We ran DFT-HSE06 on NaZrPO5 (space group C2/c) (+3.6% biaxial strain in the (001) plane, other dimensions held) and found that its calculated VBM–CBM gap is 5.8 eV.

When Li2CsAsI6 (space group R-3) is calculated with PBE0, the calculated VBM–CBM gap is 4.1 eV.

When LaAgC (space group P4/nmm) (at the lattice parameters of LaAgO) is calculated with DFT-HSE06, the calculated VBM–CBM gap is 0.0 eV.

We ran DFT-HSE06 on Cr2TaWN4 (space group P3m1) and found that its calculated VBM–CBM gap is 0.0 eV.

When C10H14MgN4O8 (space group P-1) (biaxial ε_∥ = -1.5%, (001) plane) is calculated with CAM-B3LYP, the calculated VBM–CBM gap is 8.1 eV.

When Pb2Bi2S5 (space group P3m1) (P3m1 ordering, 36% unlike pairs) is calculated with DFT-HSE06 (remark: doubtful), the calculated VBM–CBM gap is 0.4 eV.

We ran DFT-HSE06 on Ti2NbTe4 (space group C2/m) (biaxial ε_∥ = +2.25%, (001) plane) and found that its calculated VBM–CBM gap is 0.0 eV.

When C10H18Br2N4O2Sn (space group P-1) is calculated with HSE06+D3(BJ), the calculated VBM–CBM gap is 4.9 eV.

When Ru3Pt (space group Imm2) (+4.5% shear strain between [100] and [010]) is calculated with DFT-r2SCAN, the calculated VBM–CBM gap is 0.0 eV.

We ran LDA (VWN) on VCu3 (space group Pmmn) and found that its calculated VBM–CBM gap is 0.0 eV.

We ran DFT-HSE06 on Co3AgCu4 (space group Cm) (shear strain of +1.12% between the [100] and [010] directions) and found that its calculated VBM–CBM gap is 0.0 eV.

When Al2TaNbO8 (space group P-1) is calculated with B3PW91, the calculated VBM–CBM gap is 5.2 eV.

When GeS2 (space group P4_2/nmc) (2 GPa) is calculated with r²SCAN50, the calculated VBM–CBM gap is 5.1 eV. As measured, GeS2 (phase not stated) at ambient pressure has a band gap of 3.4 eV.

When KNaBeGeCl6 (space group R3) is calculated with DFT-HSE06, the calculated VBM–CBM gap is 5.3 eV.

When C6F4Br2 (space group P2_1/c) is calculated with DD-r²SCANH, the calculated VBM–CBM gap is 6.2 eV.

When MoFe3B4 (space group Cc) is calculated with DFT-r2SCAN, the calculated VBM–CBM gap is 0.0 eV.

When Y6ScInN8 (space group P2/m) (biaxial ε_∥ = -1%, (100) plane) is calculated with DFT-HSE06, the calculated VBM–CBM gap is 1.4 eV.

When ZnSnP14 (space group Pnma) is calculated with DFT-HSE06, the calculated VBM–CBM gap is 1.9 eV. In the lab, it shows a band gap of 1.6 eV.

We ran B1WC on KO (space group Cmce) (+1.5% strain applied along the [100] axis) and found that its calculated VBM–CBM gap is 3.8 eV.

When C24H12B2N4S4 (space group P-1) is calculated with vdW-DF3-opt1, the calculated VBM–CBM gap is 0.6 eV.

When In4GaSb5 (space group I-4) is calculated with HISS, the calculated VBM–CBM gap is 0.8 eV. In experiments on Ga0.2In0.8Sb (alloy, F-43m), the band gap is 0.23 eV (polycrystal, 300 K, electrical and optical).

When Ge2H7NS (space group Cc) is calculated with TASK, the calculated VBM–CBM gap is 4.4 eV.

We ran M06-SX on CrInTe4 (space group P2/m) (-4.5% strain applied along the [010] axis) and found that its calculated VBM–CBM gap is 0.0 eV.

We ran r²SCAN+SOC on Rh4Ni3PtGe4 (space group P-43m) (3 GPa) and found that its calculated VBM–CBM gap is 0.0 eV.